Within the study of adsorption in HSE06 (starting from r2SCAN+rVV10's structures), the (11-1) surface of Rb2CrSe3 (C2/m) (slab: large) is found to have an E$_{ad}$ of H using HSE06 of -0.15 eV. Within DFT-r2SCAN, the ($\bar{1}$21) surface of Ni$_{3}$Pt$_{2}$ intermetallic (P$\bar{1}$) is found to have a specific surface energy of 1.79 J m-2. Within r2SCAN+U, the neutral oxygen vacancy in FeAl$_{5}$B$_{3}$As$_{8}$O$_{32}$(AsO$_{4}$) (C2) is found to have a change in total supercell magnetisation on introducing a vacancy of 0.00 μB. Sc$_{6}$Ta$_{3}$C$_{6}$S$_{2}$Br (P$\bar{3}$m1) was studied in DFT-r2SCAN, where its volumetric mass density equals 6.86 g/cm^3, its decomposition energy (negative if stable) equals 11 meV per atom, its atomization energy per atom equals 6.83 eV/atom and its electronic DOS g(E$_{F}$) equals 0.25 per eV per atom. HfTiZn3Ga2Ge (Pmmm) was studied in DFT-r2SCAN, where its mean atomic volume equals 15.5 Å3/atom. Experiment gives Cu2ZnSiTe4 (tetragonal, I-42m) a band gap of 1.47 eV. Within DFT-HSE06, Cu2ZnSiTe4 (I-4) is found to have a computed minimum direct band gap of 1.48 eV. Mo$_{3}$SbSe$_{5}$ (Cm) was studied in r2SCAN+rVV10, where its E$_{form}$ equals -0.56 eV/atom. calcium titanium ruthenium oxide (Ca$_{15}$Ti$_{15}$Ru$_{2}$O$_{48}$) (P1) was studied in DFT-r2SCAN, where its E$_{form}$ equals -3.26 eV/atom. Pd$_{2}$Cu$_{9}$Au$_{2}$Zn$_{3}$Sb$_{2}$ (P$\bar{3}$m1) was studied in DFT-r2SCAN, where its volumetric mass density equals 10.51 g/cm^3, its decomposition energy (negative if stable) equals 94 meV per atom, its atomization energy per atom equals 3.38 eV/atom and its electronic DOS g(E$_{F}$) equals 0.24 per eV per atom. Cs$_{2}$NaGdHF$_{5}$ (Amm2) was studied in DFT-HSE06, where its computed bandgap equals 4.97 eV. Within r2SCAN+rVV10, hexagonal tungsten silicide (P6$_{2}$22) is found to have a magnetization M of 0.00 μ_B/atom. Within DFT-r2SCAN, Zn2Al2Se5 (P21) is found to have an E$_{form}$ of -0.91 eV/atom. Within DFT-r2SCAN, Sc2MoSi2 (P4/mbm) is found to have a bulk modulus K of 134 GPa. Experimentally, FePO4 (Pnma) has an ordered moment of 4.15 μB (for Fe, at 2 K, by neutron diffraction, on a powder). FePO$_{4}$ (ferric orthophosphate) (P$\bar{1}$) was studied in r2SCAN+U+rVV10, where its maximum local moment m$_{max}$ equals 3.90 μB, its saturation magnetization equals 0.00 T and its energy change from FM to the most stable non-FM ordering equals -22 meV per magnetic atom. hafnium cobalt silicide (Hf$_{3}$Co$_{4}$Si$_{4}$) (Immm) was studied in DFT-r2SCAN, where its magnetization M equals 0.17 μ_B/atom. The (111) surface of yttrium tin germanide (YSnGe) (Cmcm) was studied in DFT-r2SCAN, where its specific surface energy equals 0.83 J m-2.